DFT results

With r2SCAN+rVV10, we obtain for Li(NH₃)I in Cmc2₁, orthorhombic a calculated lowest direct bandgap including spin-orbit interaction of 4.40 eV.

As measured, GaTe (P63/mmc) has a smallest direct gap of 1.45 eV (film, optical transmission). With r2SCAN+rVV10, we obtain for GaTe in R3m, rhombohedral a calculated lowest direct bandgap including spin-orbit interaction of 1.02 eV.